Computed values

[HSE06] V5Cu (Cmmm): θ_D from elastic constants = 364.6 K
[HSE06] NaAlSe2 (C2/c), -1.6% biaxial strain in the (001) plane: length of lattice vector a = 8.622 Å, cell length b = 9.204 Å, unit-cell edge length c = 6.245 Å, density = 3.450 g cm⁻³, mean NN distance = 2.538 Å, minimum first-shell coordination distance d_min of Al = 2.397 Å
[PBEsol] A15 Mo3Ga: cell volume per atom = 15 A^3/atom [experimental value: volume 15.11 Å³/atom (300 K, diffraction)]
[PET-OMat-S (machine-learned potential)] TaIrPtNi (I-4m2): bulk elastic modulus = 259 GPa
[HSE06+D3] zirconium trisulfide (ZrS3) (P21/m): length of lattice vector a = 5.123 Å, cell length b = 3.621 Å, unit-cell edge length c = 9.162 Å, density = 3.687 g cm⁻³, mean NN distance = 2.321 Å, interaxial angle β in the conventional cell = 96.68 ° [experimental value: a = 5.124, b = 3.624, c = 8.98 Å (diffraction, on the paper's own axes), density 3.66 g/cm³ (monoclinic, 298 K)]
[MACE-MPA-0+D3(BJ) (machine-learned potential)] BeNaAgSiSe4 (I-4), -1.6% uniaxial strain along [110]: cell volume per atom = 22 A^3/atom
[HSE06] Y2RuAgC (P4/mmm): N(E) within ~0.2 eV of E_F = 0.367 states/eV per atom
[OFR2] Ti2SiGe (Cmmm): cell volume per atom = 15 A^3/atom
[PBEsol] Al4BAs5 (R3m): cell volume per atom = 21 A^3/atom
[r2SCAN] Al3BAs4 (Amm2), on the lattice of Al3BP4: mean NN distance = 2.198 Å, d_avg (As site to first-shell neighbours) = 2.248 Å
[r²SCAN+rVV10] Lu3CuAg2O6 (C2/m): formation enthalpy = -2.5 eV per atom
[LDA] Pb2P2Te5 (P-3m1): elastic tensor component C44 = 51.18 GPa, Hill-averaged Poisson ratio = 0.236